Benchmark for C5H3N3OS (C2/c)

Volume. Calculations give 11.72 Å³/atom with r2SCAN+rVV10. Experiment gives 12.35 Å³/atom (153 K, diffraction).